Computed values

Q: What does r²SCAN+rVV10 give for tetragonal silver aluminum telluride AgAl5Te8 (P-42m)?
A: The B0 is 35 GPa.

Task: estimate the DFT-r2SCAN result for orthorhombic BaZnTe2O7 (Ama2).
Answer: B0 88 GPa

Q: What does DFT-r2SCAN give for rhombohedral Pt-Ag compound Pt3Ag4 (R-3m)?
A: The B0 is 169 GPa.

Task: estimate the DFT-r2SCAN result for tetragonal Sc-Ir compound Sc3Ir2 (I4/mmm).
Answer: B0 100 GPa

Task: estimate the r²SCAN+U result for monoclinic lithium vanadium oxide LiV4O10 (Pm).
Answer: B0 60 GPa

In the lab, ZnCr2S4 (Fd-3m) shows a bulk modulus of 96 GPa (300 K, synchrotron powder XRD in a diamond anvil cell with helium).
Task: estimate the DFT-r2SCAN result for thiospinel ZnCr2S4.
Answer: B0 96 GPa

Task: estimate the r²SCAN+rVV10 result for β-NaFeO2-type ZnGeN2.
Answer: B0 190 GPa

Experiment gives BaCuO2 (Im-3m) a bulk modulus of 114 GPa.
Task: estimate the DFT-r2SCAN result for orthorhombic barium copper oxide BaCuO2 (Cmcm).
Answer: B0 88 GPa

Task: estimate the r²SCAN+rVV10 result for tetragonal Pd-Au compound PdAu3 (I4/mmm).
Answer: B0 173 GPa

Q: What does r²SCAN+rVV10 give for orthorhombic Li-Pd-Ag compound LiPd2Ag3 (Cmmm)?
A: The B0 is 115 GPa.

Q: What does DFT-r2SCAN give for Ni6Al2B (Fm-3m)?
A: The B0 is 205 GPa.

Q: What does DFT-r2SCAN give for KTlPb (Imma)?
A: The B0 is 23 GPa.

Q: What does DFT-r2SCAN give for NaTi2O4 (Pnma)?
A: The B0 is 157 GPa.

Task: estimate the DFT-r2SCAN result for orthorhombic Y-Au-Zn compound Y3Au4Zn2 (Imm2).
Answer: B0 87 GPa

Task: estimate the DFT-r2SCAN result for rhombohedral lead nickel indium oxide PbNi2InO6 (R3).
Answer: B0 167 GPa

Q: What does DFT-r2SCAN give for orthorhombic hafnium palladium germanide Hf3Pd4Ge4 (Immm)?
A: The B0 is 165 GPa.

Q: What does r²SCAN+rVV10 give for Mg2GeSiN4 (Pc)?
A: The B0 is 176 GPa.

Task: estimate the r²SCAN+rVV10 result for rhombohedral magnesium zirconium oxide MgZrO3 (R3c).
Answer: B0 163 GPa

Q: What does DFT-r2SCAN give for tetragonal Ca-Sc-Pd compound Ca3ScPd4 (P4/mmm)?
A: The B0 is 70 GPa.

Task: estimate the DFT-r2SCAN result for pretulite (ScPO4).
Answer: B0 171 GPa

Q: What does DFT-r2SCAN give for tetragonal Fe4CoSiB2 (I4/mcm)?
A: The B0 is 208 GPa.

Task: estimate the r²SCAN+U result for tetragonal CrTiSbO6 (P-421m).
Answer: B0 219 GPa

Task: estimate the r²SCAN+U result for monoclinic NaCu4O(PO4)2Cl (P21/c).
Answer: B0 105 GPa

Q: What does r²SCAN+rVV10 give for HoNiIn5 (P4/mmm)?
A: The B0 is 77 GPa.

Task: estimate the r²SCAN+U result for trigonal CoPtAsO6 (P312).
Answer: B0 253 GPa

Task: estimate the DFT-r2SCAN result for full-Heusler Co2MnAl.
Answer: B0 197 GPa

Task: estimate the DFT-r2SCAN result for orthorhombic aluminum tin sulfide Al2Sn2S5 (Pna21).
Answer: B0 26 GPa

Q: What does DFT-r2SCAN give for Ca2Si5N8 (Cc)?
A: The B0 is 175 GPa.

Q: What does r²SCAN+U give for monoclinic MgFeGe2O6 (C2/c)?
A: The B0 is 121 GPa.

Q: What does r²SCAN+rVV10 give for tetragonal Ga4SnSb2Te (I-4)?
A: The B0 is 51 GPa.

Q: What does DFT-r2SCAN give for rhombohedral zinc cobalt fluoride ZnCoF6 (R-3)?
A: The B0 is 30 GPa.

Q: What does DFT-r2SCAN give for hexagonal nickel niobium sulfide NiNb3S6 (P6322)?
A: The B0 is 88 GPa.